* MgTi2Mo (P4/mmm): PBEsol volume per atom 17.3 Å3/atom
* KHI2 (I4/mcm): r²SCAN volume per atom 35.0 Å3/atom
* SiO2 (I-42d), uniaxial [110] strain of +3%: HSE06 volume per atom 15.9 Å3/atom; vs expt.: unstrained SiO2 (P3221): volume 13.03 Å³/atom (diffraction)
* Fe2NiRu5 (I4/mmm): r2SCAN+rVV10 volume per atom 12.2 Å3/atom
* Sr4PbS5 (I4/m): MACE-MPA-0 (machine-learned potential) volume per atom 27.6 Å3/atom
* SrCaMgPSb (Cmc21): r²SCAN volume per atom 28.7 Å3/atom
* In3Al4P4As3 (R3m), at 1 GPa: PET-OMat-S (machine-learned potential) volume per atom 23.9 Å3/atom
* SrNiAuZn2 (Cmcm): BLYP volume per atom 20.8 Å3/atom